First-principles data

HSE run on SrCa7Ge16O40 (C2) finished: calculated E_gap = 4.6 eV
G0W0 with spin-orbit coupling run on Al3Ba3N5 (P-1, No. 2) finished: calculated E_gap = 3.0 eV
HSE run on CdMg3Te4 (P-43m, No. 215) finished: calculated E_gap = 2.8 eV [observed: CdMg3Te4 (alloy, F-43m): band gap = 2.8 eV (film)]
DD-r²SCANH with spin-orbit coupling run on CuGa2AsTe2 (I-4m2) finished: calculated E_gap = 0.7 eV
r²SCAN run on FeGeSc (P-62m, No. 189), no spin finished: calculated E_gap = 0.0 eV
HSE run on Ca2AlTaO6 (P21/c) finished: calculated E_gap = 5.9 eV
LDA run on As4Ga2Sr3 (C2/c, No. 15) finished: calculated E_gap = 0.6 eV
HSE run on Bi2STe2 (Pnma, No. 62) finished: calculated E_gap = 0.9 eV [observed: Bi2STe2 (R-3m): band gap = 0.22 eV (polycrystal, from the Seebeck coefficient against temperature)]
HSE run on Ga2Ge2O7 (C2/c) finished: calculated E_gap = 4.7 eV
an optimally tuned hybrid run on C2N3Na (P2_1/c, No. 14) finished: calculated E_gap = 6.5 eV
HSE run on Ba2GeS4 (Pnma) finished: calculated E_gap = 3.4 eV
HSE06+D3 run on chalcopyrite copper aluminum ditelluride finished: calculated E_gap = 2.3 eV [observed: band gap = 2.06 eV (chalcopyrite, 300 K)]
HSE run on Mo4O19Sr7 (C2/m, No. 12) finished: calculated E_gap = 3.4 eV
HSE run on Ba5(PO4)3F (P63/m) finished: calculated E_gap = 7.0 eV
r²SCAN+rVV10 run on In2MgY3 (Cmmm, No. 65) finished: calculated E_gap = 0.0 eV
HSE run on CsCuO (I4/mmm, No. 139) finished: calculated E_gap = 2.5 eV
HSE run on KMg4Al9Si9O36 (P1) finished: calculated E_gap = 5.8 eV
r²SCAN run on Fe5In3Si2 (Cmcm) finished: calculated E_gap = 0.0 eV
HSE run on Ge2Na2O7Sn2 (P-3, No. 147) finished: calculated E_gap = 2.7 eV
HSE run on LaSc3Te6 (P2_1/c, No. 14) finished: calculated E_gap = 0.8 eV
r²SCANh run on Ag15CuCd8Si8S32 (P1) finished: calculated E_gap = 2.1 eV
G0W0 with spin-orbit coupling run on MgCd3Se4 (P-43m) finished: calculated E_gap = 2.3 eV
HSE run on AgAlO2 (Pna21) finished: calculated E_gap = 2.4 eV [observed: band gap = 2.83 eV]
r²SCAN+rVV10 run on Ba4Hf3O12Ti (Im-3m, No. 229) finished: calculated E_gap = 3.2 eV
HSE run on Cd2HgSeTe2 (Cmc2_1, No. 36) finished: calculated E_gap = 1.0 eV
HSE run on Ag3AuGa20S32 (I-42m, No. 121) finished: calculated E_gap = 2.2 eV
r²SCANh run on Bi7Ga16NbS32 (I4, No. 79) finished: calculated E_gap = 1.9 eV
HSE run on CsO5Y3 (Pnma, No. 62) finished: calculated E_gap = 5.5 eV
HSE run on B2GaO6Sc (R-3, No. 148) finished: calculated E_gap = 6.5 eV
HSE run on NTa2Ti (P4/nmm, No. 129) finished: calculated E_gap = 0.0 eV
HSE run on CdInSbTe (Pmm2, No. 25) finished: calculated E_gap = 0.6 eV
GW (G₀W₀@r²SCAN) run on wolframite-type scandium niobate (P2/c, No. 13), start: r²SCAN finished: calculated E_gap = 5.6 eV [observed: optical gap = 4.8 eV (from a fit with excitons, not a Tauc plot, at room temperature, by diffuse reflectance, on a powder)]